Simulation summary

At the PBEsol level, Al2FeO4 spinel (under biaxial strain of +0.75% in the (001) plane) shows a density of 4.275 g/cm³, a mean distance to the nearest neighbour of 1.923 Å, a shortest distance from Fe to its first shell of neighbours of 1.971 Å, a longest distance from Fe to its first shell of neighbours of 1.971 Å and a strain normal to the (001) plane of -0.925 %. Experiment gives unstrained Al2FeO4 (hercynite, spinel, Fd-3m) a density of 4.265 g/cm³ (298 K, X-ray diffraction).
At the PBE level, Gd2Sn2O7 [Fd-3m] (-4.5% biaxial strain in the (001) plane) shows a density of 7.895 g/cm³, a mean distance to the nearest neighbour of 2.102 Å, a shortest distance from Sn to its first shell of neighbours of 2.033 Å, a longest distance from Sn to its first shell of neighbours of 2.061 Å and a strain normal to the (001) plane of 3.350 %.
According to PBEsol, tetragonal NiRuSi4 [P4/mmm] has a density of 5.429 g/cm³, a mean distance to the nearest neighbour of 2.354 Å, a lattice constant a of 3.840 Å, a lattice constant c of 5.643 Å and a mean distance from the Ni site to its 8 nearest neighbours of 2.339 Å.
According to rev-vdW-DF2, PbGeBr2I2 [R-3m] has a density of 5.393 g/cm³, a mean distance to the nearest neighbour of 3.049 Å, a lattice constant a of 4.282 Å, a lattice constant c of 40.34 Å and a mean distance from the Br site to its 3 nearest neighbours of 2.886 Å.
At the r²SCAN level, cubic double perovskite NbYBa2O6 (under biaxial strain of +1.5% in the (001) plane) shows a density of 5.928 g/cm³, a mean distance to the nearest neighbour of 2.225 Å, a shortest distance from Ba to its first shell of neighbours of 3.005 Å, a longest distance from Ba to its first shell of neighbours of 3.038 Å and a strain normal to the (001) plane of -0.733 %. Experimentally, unstrained NbYBa2O6 (Fm-3m) has a density of 6.11 g/cm³.
At the PBEsol level, tetragonal RhCoRu [I4mm] shows a density of 11.78 g/cm³, a mean distance to the nearest neighbour of 2.536 Å, a lattice constant a of 2.619 Å and a mean distance from the Rh site to its 12 nearest neighbours of 2.620 Å.
According to PBE+D3(BJ), trigonal Ga2Au2SSe3 [P3m1] has a density of 6.877 g/cm³, a mean distance to the nearest neighbour of 2.467 Å, a lattice constant a of 4.018 Å, a lattice constant c of 13.86 Å and a mean distance from the Au site to its 4 nearest neighbours of 2.431 Å.
At the LDA level, cubic Cs2Te [Fm-3m] shows a density of 4.056 g/cm³, a mean distance to the nearest neighbour of 3.740 Å, a lattice constant a of 8.637 Å and a mean distance from the Cs site to its 4 nearest neighbours of 3.740 Å. In experiments on Cs2Te (Pnma), the density is 4.3 g/cm³ (pycnometric).
At the PBEsol level, L12 Pt3Cr [Pm-3m] shows a density of 18.40 g/cm³, a mean distance to the nearest neighbour of 2.729 Å, a lattice constant a of 3.860 Å and a mean distance from the Cr site to its 12 nearest neighbours of 2.729 Å. Experimentally, it has a = 3.873 Å (diffraction).
At the PBEsol level, MgTe [Fm-3m] shows a density of 4.895 g/cm³, a mean distance to the nearest neighbour of 2.954 Å, a lattice constant a of 5.907 Å and a mean distance from the Mg site to its 6 nearest neighbours of 2.954 Å. In the lab, MgTe (phase not stated) shows a density of 3.86 g/cm³ (hexagonal).
According to PBE, tetragonal Ir2CoSi6 [I4/mmm] has a density of 7.699 g/cm³, a mean distance to the nearest neighbour of 2.400 Å, a lattice constant a of 3.892 Å, a lattice constant c of 17.42 Å and a mean distance from the Ir site to its 8 nearest neighbours of 2.474 Å.
At the PBE+D3(BJ) level, CdMg3O4 [P4mm] shows a density of 4.216 g/cm³, a mean distance to the nearest neighbour of 2.035 Å, a lattice constant a of 3.924 Å, a lattice constant c of 6.378 Å and a mean distance from the Mg site to its 4 nearest neighbours of 2.024 Å.
At the PBE level, trigonal Sn7NaK [P3m1] shows a density of 5.294 g/cm³, a mean distance to the nearest neighbour of 3.193 Å, a lattice constant a of 7.058 Å, a lattice constant c of 6.494 Å and a mean distance from the Sn site to its first shell of neighbours of 3.354 Å.
At the r²SCAN+rVV10 level, GeO [P4/nmm] shows a density of 5.415 g/cm³, a mean distance to the nearest neighbour of 2.054 Å, a lattice constant a of 3.554 Å, a lattice constant c of 4.302 Å and a mean distance from the Ge site to its 4 nearest neighbours of 2.054 Å.
According to PBE, IrPt5GeSi5 [Pm] has a density of 12.81 g/cm³, a mean distance to the nearest neighbour of 2.452 Å, a lattice constant a of 6.098 Å, a lattice constant b of 3.435 Å, a lattice constant c of 8.548 Å and a β of the conventional cell of 91.61 °.
At the PBE+D3(BJ) level, trigonal Sc3B5N8 [P3m1] shows a density of 2.988 g/cm³, a mean distance to the nearest neighbour of 1.716 Å, a lattice constant a of 2.665 Å, a lattice constant c of 27.20 Å and a mean distance from the Sc site to its first shell of neighbours of 2.051 Å.
According to PBE, Sc2InB3N6 [Amm2] has a density of 4.044 g/cm³, a mean distance to the nearest neighbour of 1.580 Å, a lattice constant a of 4.520 Å, a lattice constant b of 5.179 Å, a lattice constant c of 11.27 Å and a mean distance from the B site to its 6 nearest neighbours of 2.169 Å.
At the PBEsol level, orthorhombic WVO5 [Amm2] shows a density of 6.039 g/cm³, a mean distance to the nearest neighbour of 1.864 Å, a lattice constant a of 3.715 Å, a lattice constant b of 3.748 Å, a lattice constant c of 12.43 Å and a mean distance from the V site to its 5 nearest neighbours of 1.888 Å.
At the PBEsol level, cubic SnCs2I6 [Fm-3m] (under biaxial strain of -1.5% in the (001) plane) shows a density of 5.003 g/cm³, a mean distance to the nearest neighbour of 3.125 Å, a shortest distance from I to its first shell of neighbours of 2.864 Å, a longest distance from I to its first shell of neighbours of 2.878 Å and a strain normal to the (001) plane of 1.809 %.
According to PBEsol, trigonal ZnMgTe2 [P3m1] has a density of 4.678 g/cm³, a mean distance to the nearest neighbour of 2.683 Å, a lattice constant a of 4.400 Å, a lattice constant c of 14.61 Å and a mean distance from the Te site to its 4 nearest neighbours of 2.711 Å.
According to PBE, ZrO2 [P42/nmc] has a density of 5.905 g/cm³, a lattice constant a of 3.623 Å and a lattice constant c of 5.280 Å. Measurements on it find a density of 6.0939 g/cm³ (tetragonal) and a = 3.596, c = 5.177 Å (diffraction).
According to rev-vdW-DF2, trigonal PtSn4Te10 [P-3m1] has a density of 7.234 g/cm³, a mean distance to the nearest neighbour of 2.980 Å, a lattice constant a of 4.234 Å, a lattice constant c of 28.77 Å and a mean distance from the Te site to its 3 nearest neighbours of 2.981 Å.
At the PBE level, fluorite MgF2 shows a density of 3.341 g/cm³, a mean distance to the nearest neighbour of 2.158 Å, a lattice constant a of 4.985 Å and a mean distance from the Mg site to its 8 nearest neighbours of 2.158 Å. In experiments on MgF2 (sellaite, P42/mnm), the density is 3.148 g/cm³ (artificial material).
At the PBEsol level, trigonal Pb3SeTe2 [P-3m1] shows a density of 8.352 g/cm³, a mean distance to the nearest neighbour of 3.141 Å, a lattice constant a of 4.475 Å, a lattice constant c of 10.96 Å and a mean distance from the Pb site to its 6 nearest neighbours of 3.165 Å.